Calculated properties

[DFT-r2SCAN] Hf₃ZrTi₂N₆ (space group P1̄), -1.6% isotropic strain within the (001) plane: calculated electronic band gap = 0.00 eV
[HSE03] LiBaPrTeO₆ (space group F4̄3m): calculated electronic band gap = 0.00 eV
[DFT-r2SCAN] HfMo₂Si₂ (space group I4/mmm), keeping the HfNi₂Si₂ lattice: calculated electronic band gap = 0.00 eV
[HSE06@PBE] GeSi₂ (space group I4̄m2), uniaxial strain ε = -2% along [001]: calculated electronic band gap = 0.81 eV
[DFT-PBEsol] CuCoAl₂ (space group P4/mmm): calculated electronic band gap = 0.00 eV
[HSE06@PBE] pyrochlore cadmium pyrotantalate, -3% isotropic strain within the (001) plane: calculated electronic band gap = 3.56 eV [measured: unstrained Cd2Ta2O7 (Fd-3m): band gap = 3.35 eV]
[GW (G₀W₀@PBE)] Hf₂ZrTiS₈ (space group P2/m), uniaxial strain ε = +4.5% along [010]: calculated electronic band gap = 1.19 eV
[rev-vdW-DF2] InAlB2N4 (space group P-6m2), on the lattice of GaAlB2N4: calculated electronic band gap = 0.00 eV
[DFT-HSE06] Ba₂ScNbO₆ (space group Pmm2), +2.4% isotropic strain within the (010) plane: calculated electronic band gap = 2.77 eV
[DFT-PBEsol] Ba₂Ge₂S₃Se₃ (space group C2/m): calculated electronic band gap = 0.00 eV
[HSEsol] CuAlO2 (space group R-3m): calculated electronic band gap = 2.40 eV
[PBE0] zirconium oxide (ZrO₂) (space group Pbcn): calculated electronic band gap = 6.75 eV [measured: ZrO2 (phase not stated): band gap = 5.8 eV (gate oxide)]
[r²SCAN+SOC] yttrium(III) oxide (Y₂O₃) (space group R3m): calculated electronic band gap = 3.62 eV [measured: Y2O3 (cubic, Ia-3): band gap = 5.6 eV]
[DFT-PBEsol] SrTiNi₂Zn (space group Amm2), -2% isotropic strain within the (001) plane: calculated electronic band gap = 0.00 eV
[PBE0@PBE] BaSrCd₄As₄ (space group P3̄m1): calculated electronic band gap = 1.40 eV
[DFT-PBE] TaW₄C₅ (space group P6̄m2): calculated electronic band gap = 0.00 eV
[PW91] KBa₄Sb₃O (space group I4/mcm): calculated electronic band gap = 1.09 eV
[LAK] Nb₈CN₇ (space group C2/m): calculated electronic band gap = 0.00 eV
[PBE+D3] perovskite magnesium metagermanate, uniaxial strain ε = -1.5% along [001]: calculated electronic band gap = 2.63 eV [measured: unstrained MgGeO3 (Pbca): optical gap = 5.68 eV (polycrystal, 295 K, diffuse reflectance)]
[DFT-PBEsol] Cu₅FeSe₆ (space group P3m1): calculated electronic band gap = 0.00 eV
[HSE06@PBE] Li8SiGeO8 (space group Amm2), +0.8% uniaxial strain along [010]: calculated electronic band gap = 6.44 eV
[DFT-PBE] epsilon-indium sulphide: calculated electronic band gap = 0.29 eV [measured: In2S3 (β, I41/amd): band gap = 2.0 eV]
[GW (G₀W₀@PBE)] In₂AlAs₃ (space group P3m1): calculated electronic band gap = 0.77 eV
[RPBE] TiMoS₅ (space group Pmn2₁), at p = 1 GPa: calculated electronic band gap = 0.00 eV
[DFT-PBEsol] LiNbO3 (space group C2/m), +0.5% biaxial strain in the (001) plane: calculated electronic band gap = 3.61 eV [measured: unstrained LiNbO3 (trigonal, R3c): band gap = 4.2 eV (single crystal)]
[DFT (LDA)] VPtNi (space group Imm2): calculated electronic band gap = 0.00 eV
[DFT-r2SCAN] zinc-blende AlP (space group F-43m), +3.6% uniaxial strain along [110], other dimensions held: calculated electronic band gap = 1.75 eV [measured: unstrained AlP (F-43m): band gap = 2.45 eV (300 K, indirect)]
[DFT-PBE] Hf3ZrO8 (space group P-4m2), +2.4% biaxial strain in the (001) plane: calculated electronic band gap = 3.89 eV
[GW (G₀W₀@LDA)] PbSiC₂ (space group P4̄m2): calculated electronic band gap = 1.50 eV
[HSE06@PBE] lanthanum orthoniobate (LaNbO₄) (space group P2/c), keeping the YNbO₄ lattice: calculated electronic band gap = 5.47 eV [measured: LaNbO4 (C2/c): optical gap = 4.35 eV (from a fit that allows for excitons, at an unstated temperature, by diffuse reflectance, on a powder)]
[GW (G₀W₀@PBE)] alpha-tungstic oxide (space group P4/nmm): calculated electronic band gap = 1.12 eV [measured: WO3 (P21/c): band gap = 2.6 eV (n-type)]
[DFT-PBEsol] Zr₃CN₂ (space group C2/m), ordering with C2/m symmetry, 44% of pairs unlike: calculated electronic band gap = 0.00 eV